First-principles data

At the PET-OMat-S+D3(BJ) (machine-learned potential) level, Hg2Zn3S2Te3 (space group Imm2) shows an atomic volume of 27.0 Å³/atom.
According to vdW-DF3-opt1, Ca6CuPd2Au3 (space group Cmmm) has an atomic volume of 21.8 Å³/atom.
According to PBEsol, VCo2NiSi5 (vanadium cobalt nickel silicide) (space group P3m1) has an atomic volume of 12.8 Å³/atom.
According to PBEsol, Ag2CdGeSe2Te2 (space group Fmm2) has an atomic volume of 28.4 Å³/atom.
At the PBEsol level, wolframite-type indium tantalate shows an atomic volume of 12.1 Å³/atom. Experimentally, it has a volume of 11.98 Å³/atom (diffraction).
At the rVV10 level, Zr3NbS8 (space group R-3m) shows an atomic volume of 22.6 Å³/atom.
At the r2SCAN level, Rb2MgSnTe4 (rubidium magnesium tin telluride) (space group I-42m) shows an atomic volume of 37.1 Å³/atom.
At the MACE-MPA-0+D3(BJ) (machine-learned potential) level, Hg2ZnO3 (space group Cmc21) shows an atomic volume of 15.9 Å³/atom.
At the HSE12s level, Ag5ZnP (silver zinc phosphide) (space group P4/mmm) shows an atomic volume of 18.0 Å³/atom.
At the SevenNet-l3i5 (machine-learned potential) level, Ba2Ag2ZnO2Se2 (space group I4/mmm) shows an atomic volume of 20.7 Å³/atom.
According to HSE06, Rb2OsO2F4 (space group C2/m) (remark: doubtful: two programs disagree under PBEsol) has an atomic volume of 17.2 Å³/atom.
According to PBEsol, NdIrInAl3Ga (space group Fmmm) (remark: not the ground state) has an atomic volume of 19.1 Å³/atom.
At the r2SCAN level, Mn2Fe4CoNiPd4 (space group Pmm2) (remark: doubtful: it relaxed to a cell whose proportions differ from the given one's by over 8%) shows an atomic volume of 13.4 Å³/atom.
According to PBEsol, Sb2CuCS2 (space group Cm) has an atomic volume of 18.3 Å³/atom.
According to PET-OMAD-S (machine-learned potential), MoWGe2Si2 (space group Amm2) has an atomic volume of 14.1 Å³/atom.
According to rev-vdW-DF2, CdHgV2O6 (cadmium mercury vanadium oxide) (space group P1) has an atomic volume of 15.3 Å³/atom.
At the HSE06 level, RbKN6 (space group I422) shows an atomic volume of 18.2 Å³/atom.
At the PBEsol level, FeNi6 (space group R-3) shows an atomic volume of 10.5 Å³/atom.
According to PET-OMat-S (machine-learned potential), intermetallic Fe3Ni (space group Immm) has an atomic volume of 11.5 Å³/atom.
According to PBEsol, TiPtAu (space group I4mm) has an atomic volume of 15.8 Å³/atom.
According to PBEsol, Ti5Sb (space group Cmmm) has an atomic volume of 17.1 Å³/atom.
According to PET-OMAD-S (machine-learned potential), Ga3Al2BAs6 (space group Cm) has an atomic volume of 21.1 Å³/atom.
At the EAM (force field) level, intermetallic FeCoPt3Ni4 (space group Cm) shows an atomic volume of 11.9 Å³/atom.
According to SevenNet-l3i5 (machine-learned potential), Co2Cu3Al2 (space group R3m) has an atomic volume of 12.5 Å³/atom.